First-principles data

At the PET-MAD-S 1.6 (machine-learned potential) level, Li2LuBiTe4 (space group P2/m, no. 10) shows an atomic volume of 28.7 Å³/atom.
At the PET-MAD-S 1.6 (machine-learned potential) level, ordered Sn0.5Si0.125Ge0.375 (space group Pmm2, no. 25) ([001]–[100] shear strain: +6.75%) (remark: without LO-TO splitting) shows a highest Γ-point phonon frequency of 349 1/cm.
According to MACE-MPA-0 (machine-learned potential), BaInAlGe2 (space group P3m1, no. 156) has an atomic volume of 27.5 Å³/atom.
According to HSE06 hybrid DFT, Fr2AsOCl4F (space group I4mm, no. 107) (-2.4% uniaxial strain parallel to [001]) (remark: without LO-TO splitting) has a highest Γ-point phonon frequency of 873 1/cm.
At the PET-OMAD-S (machine-learned potential) level, V5RuSi2 (space group P-4m2, no. 115) shows a ΔH_f of -0.59 eV/atom.
At the r2SCAN meta-GGA level, BaMoSbO6 (space group P312, no. 149) shows an atomic volume of 15.6 Å³/atom.
According to r2SCAN meta-GGA, Li2NaInCl6 (space group R3, no. 146) ((10-10) biaxial strain, ε = -0.8%) has an atomic volume of 21.9 Å³/atom.
At the MACE-MPA-0 (machine-learned potential) level, Y2AgSn (space group Amm2) shows a lowest q = 0 optical phonon frequency ν_opt (minus sign if imaginary) of 63.34 1/cm.
According to PBEsol+D3, Cs3SbF6 (space group R3) has a ΔH_f of -2.83 eV/atom.
At the HISS level, Al3As2Sb (space group Imm2, no. 44) shows a theoretical minimum direct band gap of 1.968 eV.
At the rVV10 level, 1T-NbTe2 (+1.5% uniaxial strain parallel to [11-20]) shows an atomic volume of 28.1 Å³/atom. Measurements on unstrained NbTe2 (C2/m) find a volume of 26.20 Å³/atom (diffraction).
According to DFT (PBEsol), AlGa3GeAs2Se (space group Cm) has a ΔH_f of -0.31 eV/atom.